| Formula | Space group | System | Functional | Theoretical band gap [eV] | measured |
|---|---|---|---|---|---|
| PbSrRb2Br6 | P21/c, No. 14 | -3.6% uniaxial deformation along [100] | PW91 | 2.56 | - |
| PtZrS4 | C2/m, No. 12 | +1.6% strain along the [001] axis, no transverse cell relaxation | PBE0@PBE | 1.80 | - |
| β-Si3N4 | P63/m, No. 176 | - | PBE0@PBE | 6.42 | Si3N4 (amorphous): band gap 5.0 eV (stoichiometric) |
| zinc-blende GaAs | F-43m | - | HSE06@PBE | 1.22 | band gap 1.42 eV (zincblende, 300 K, spectroscopic ellipsometry) |
| Ag2CuAl | P-6m2 | at 4 GPa | SCAN | 0.00 | - |
| W2Ru3 | I4/mmm | - | RPBE | 0.00 | - |
| PbSnSi2O8 | Imm2, No. 44 | at a pressure of 5 GPa | PBE0@PBE | 3.94 | - |
| ScInO3 | P63/mmc | on the lattice of ScGaO3 | HSE06 | 4.29 | - |